Simulation summary

With PW91, we obtain for bcc indium a V/N of 28.2 Å3/atom. Experimentally, In (I4/mmm) has a volume of 26.02 Å³/atom (diffraction). With PBE+D3(BJ), we obtain for S4TaW (#187) (under biaxial strain of +1.5% in the (0001) plane) a V/N of 18.6 Å3/atom. With Stillinger-Weber (force field), we obtain for Hg4SeTe3 (R3m) (+0.5% uniaxial strain along [0001]) a V/N of 32.3 Å3/atom. With PBEsol, we obtain for ZnGeN2 (R3m) (+0.8% biaxial strain in the (0001) plane) a unit-cell parameter a of 3.209 angstrom, a c-axis length of 15.69 angstrom, a theoretical density of 5.911 g cm⁻³, a mean nearest-neighbor separation of 1.879 angstrom, a min. N–1NN distance of 1.783 angstrom and a maximum distance from N to its first-shell neighbors of 2.082 angstrom. Calculations on HgPb3S2Se2 (#8) with r2SCAN yield an E_f of -0.44 eV atom⁻¹. Calculations on Ga4Mn (#229) (-1% [110] uniaxial strain) with PBE yield a V/N of 17.6 Å3/atom. Calculations on Zn2Cd3Sn3O8 (C2) with r2SCAN yield a theoretical density of 6.592 g cm⁻³, a mean nearest-neighbor separation of 2.046 angstrom, a unit-cell parameter a of 7.095 angstrom, a unit-cell parameter b of 8.491 angstrom, a c-axis length of 7.963 angstrom and a β angle of the conventional unit cell of 90.14 degrees. Calculations on iron (#139) ((001) in-plane biaxial strain of -1.5%, no out-of-plane cell relaxation) with PBEsol yield a D(E) averaged from about 0.4 eV below to about 0.4 eV above EF of 1.275 states/eV per atom, a largest on-site spin moment of 1.185 Bohr magnetons, an E(ε) − E(0) of 10.04 meV atom⁻¹ and an average of the two in-plane principal stresses (tension taken as positive) of -10.92 GPa. As measured, unstrained Fe (γ, Fm-3m) has an ordered moment of 0.7 μB (for Fe, neutron diffraction). With PBEsol, we obtain for B2 CoFe (Pm-3m) a V/N of 11.0 Å3/atom. In experiments on it, the volume is 11.66 Å³/atom (diffraction). With PBE, we obtain for AlCsSeTe (#69) (-1.5% [010] uniaxial strain) a V/N of 35.4 Å3/atom. Calculations on Mg3ZnO4 (Cmmm) with revPBE+D3 (remark: doubtful: it includes the strain energy of another functional's geometry) yield an E_f of -2.33 eV atom⁻¹. Calculations on InLu2N3 (#71) with SevenNet-0+D3(BJ) (machine-learned potential) yield an E_f of -1.37 eV atom⁻¹.